Ag$_{5}$Ba (space group #191)
functional: DFT (r2SCAN)
mass density: 8.25 g/cm3
E$_{hull}$ (compound itself excluded from the hull): -10 meV per atom
cohesive energy: 2.89 eV/atom
Fermi-level density of states: 0.55 per eV per atom

CoNiLiF$_{6}$ (space group #102)
functional: r2SCAN+U fit to orders, Monte Carlo
Néel temperature from energy mapping: 95 K

double perovskite IrPr₂LiO₆
functional: DFT-PBE
remark: 4f moments left out
total magnetic moment per atom: 0.20 Bohr magnetons per atom

NaCuO (space group I4/mmm)
functional: DFT-PBE
total magnetic moment per atom: 0.00 Bohr magnetons per atom

Zr$_{2}$CAs (space group #166)
functional: DFT (r2SCAN)
ΔH$_{f}$: -1.10 eV/atom

GaCoPt$_{2}$ (space group #139)
functional: DFT (r2SCAN)
G: 81.7 GPa
elastic modulus (E): 217 GPa

CaSO$_{4}$ (space group #63)
functional: DFT (r2SCAN)
ΔH$_{f}$: -2.35 eV/atom
lab value: formation enthalpy -1432.7 kJ/mol (298 K)

Ni$_{16}$Ti$_{6}$Si$_{7}$ (space group #225)
functional: r2SCAN+rVV10
mass density: 6.99 g/cm3
E$_{hull}$ (compound itself excluded from the hull): -72 meV per atom
cohesive energy: 5.62 eV/atom
Fermi-level density of states: 0.58 per eV per atom

Li$_{2}$O (space group #225)
functional: DFT (r2SCAN)
G: 76 GPa
elastic modulus (E): 177 GPa
lab value: Young's modulus 140 GPa (ceramic)

InZn$_{2}$NaTe$_{4}$ (space group #121)
functional: DFT (r2SCAN)
mass density: 4.91 g/cm3
cohesive energy: 2.55 eV/atom

Au$_{3}$RbSe$_{2}$ (space group #164)
functional: hybrid DFT (HSE06)
average volume per atom: 32.1 Å3/atom
lab value: volume 28.17 Å³/atom (diffraction)

Fe$_{2}$MnSe$_{4}$ (space group #121)
functional: hybrid DFT (HSE06)
calculated E$_{gap}$: 1.24 eV

Sc$_{2}$MgSe$_{4}$ spinel
functional: an optimally tuned hybrid with spin-orbit coupling
calculated E$_{gap}$: 2.47 eV
lab value: optical gap 2.3 eV (a weak edge, below a stronger one near 2.8 eV, at 295 K, from a Tauc plot of absorption, on a powder)

TiPa$_{2}$BaN$_{5}$ (space group #71)
functional: DFT (r2SCAN)
mass density: 9.03 g/cm3
E$_{hull}$ (compound itself excluded from the hull): 39 meV per atom
cohesive energy: 6.57 eV/atom
Fermi-level density of states: 0.36 per eV per atom

reidite (ZrSiO$_{4}$)
functional: hybrid DFT (HSE06)
total magnetic moment per atom: 0.00 Bohr magnetons per atom

Re$_{3}$V (space group #225), without spin polarization
functional: DFT (r2SCAN)
ΔH$_{f}$: -0.12 eV/atom